Simulation summary

Compound; Symmetry; Functional; Remark; Result; experiment
B2Ir6Sn5; P-62m; PBE; -; "shear modulus 59 GPa; Young's modulus E 159 GPa"; -
AlB2-type uranium diboride; -; PBE; -; V/N 11 A^3/atom; volume 11.28 Å³/atom (diffraction)
Bi2Cs2LiLu; P-4m2; r2SCAN; -; "theoretical density 6.02 g/cc; E_compound − E_competing phases -41 meV per atom; cohesive energy 2.72 eV atom⁻¹"; -
BaC2O6Zn; R-3c; PBE0; -; computed band gap 6.7 eV; -
BaFe2O3S; P-31m; PBE; -; V/N 18 A^3/atom; -
rhombohedral arsenic triiodide; R-3; r2SCAN+D4; -; "lattice energy 83.9 kJ mol⁻¹; lattice energy E_latt excluding the dispersion term 44.4 kJ mol⁻¹"; -
F9MgNi2; P1; r2SCAN+U; -; V/N 11 A^3/atom; -
Cs3Fe4O16P4; P-4; r2SCAN; -; "theoretical density 3.36 g/cc; E_compound − E_competing phases 65 meV per atom; cohesive energy 5.07 eV atom⁻¹; DOS at E_F 0.47 per eV per atom"; -
FO3V2; Pca21; r2SCAN+U+rVV10; -; ΔE_f -2.6 eV atom⁻¹; -
KLaTe2; R-3m; HSE06; -; computed minimum direct band gap 2.81 eV; -
AsGdTe; P-62m; PBE; -; ΔE_f -0.8 eV atom⁻¹; -
AsLiMn2O6; R3; r2SCAN+U; -; net magnetization 0.8 μB/atom; -
Gd2Ir3PtSi4; P-4m2; r2SCAN; -; net magnetization 0.0 μB/atom; -
Cu3Hf4Os; Im-3m; PBE; -; "theoretical density 13.25 g/cc; E_compound − E_competing phases 38 meV per atom; cohesive energy 5.84 eV atom⁻¹; DOS at E_F 0.85 per eV per atom"; -
AsGeNaO5; Pbam; r2SCAN; -; "theoretical density 4.96 g/cc; E_compound − E_competing phases 103 meV per atom; cohesive energy 4.36 eV atom⁻¹"; -
Ba4Fe4O9F2; P2; r2SCAN; -; "maximum on-site magnetic moment 3.62 μ_B; saturation magnetic polarisation J_s 0.00 T; energetic preference for ferromagnetism over the lowest-lying alternative ordering -370.7 meV per magnetic atom"; -
Sr2Fe2O5; C2/c; r2SCAN+rVV10; -; ΔE_f -2.4 eV atom⁻¹; Sr2Fe2O5 (Ima2): formation enthalpy -509.6 kcal/mol (298 K)
Fe2MnSi2; P4/m; PBE; -; "maximum on-site magnetic moment 2.22 μ_B; saturation magnetic polarisation J_s 0.00 T; magnitude of the spin polarization at the Fermi level 0.0 %; energetic preference for ferromagnetism over the lowest-lying alternative ordering -67 meV per magnetic atom"; -
GdRu4Si2V2; P4/nmm; r2SCAN; -; ΔE_f -0.7 eV atom⁻¹; -
IO4PSn2; Ama2; r2SCAN+rVV10; -; computed band gap 2.2 eV; -
NaCl-type erbium monosulfide; -; r2SCAN; 4f levels left out; computed band gap 0.0 eV; -
olivine GeMn2S4; -; r2SCAN; -; ΔE_f -0.8 eV atom⁻¹; -
BiZr2; Pmmn; PBE; -; net magnetization 0.0 μB/atom; -
lithium hexafluorogermanate (Li2GeF6); P42/mnm; r2SCAN; -; "shear modulus 35.2 GPa; Young's modulus E 88 GPa"; -